First-principles data

Task: estimate the DFT-PBE result for barium (Im-3m).
Answer: elastic stiffness constant C44 10.42 GPa, Poisson's ratio from the Hill-averaged bulk and shear moduli 0.233, longitudinal sound velocity vl (polycrystalline) 2.133 km/s, transverse wave speed cT in a polycrystalline solid 1.259 km/s and elastic-constant Debye temperature TD 104.3 K
As measured, it has a C44 of 9.5 GPa (300 K, inelastic neutron scattering), a Poisson's ratio of 0.276 (bcc (A2)), a longitudinal speed of sound of 2080 m/s, or 2.08 km/s (bcc, 293 K), a transverse speed of sound of 1.28 km/s and a Debye temperature of 110 K (compiled low-temperature limit).

Task: estimate the DFT-PBEsol result for Sn2Cu (P-3m1).
Answer: N(E) within ~0.2 eV of EF 0.433 states/eV per atom, Fermi velocity averaged over the Fermi surface 10.92 10⁵ m/s, Drude ħω_p (rms average over x, y and z) 9.079 eV, intraband plasma frequency ωp (E ∥ ab) 9.752 eV, intraband plasma energy for polarisation parallel to the c axis 7.554 eV and bulk resistivity × MFP, directional mean 7.871 10⁻¹⁶ Ω m²

Q: What does DFT-PBEsol give for sederholmite (nickel selenide)?
A: The in-plane ρλ product is 10.45 10⁻¹⁶ Ω m² and the c-axis resistivity scaling figure of merit (ρ0λ) is 5.761 10⁻¹⁶ Ω m².

Q: What does Tersoff (force field) give for Ge5Si (P3m1) (under biaxial strain of +2.25% in the (11-20) plane)?
A: The strain energy is 12.07 meV/atom and the mean in-plane normal stress in the tension-positive convention is 3.728 GPa.